Ga2In2NAs3 [Cm] by vdW-DF-C09 → mixing energy relative to Ga4NAs3 and In4NAs3 in the Cm structure -16.41 meV atom⁻¹
tungstenite (WS2) [P6_3/mmc], +1.5% uniaxial strain along [11-20] by vdW-DF-cx → cell volume per atom 17.8 Å³/atom; vs measured: unstrained WS2 (P63/mmc): volume = 17.68 Å³/atom (diffraction)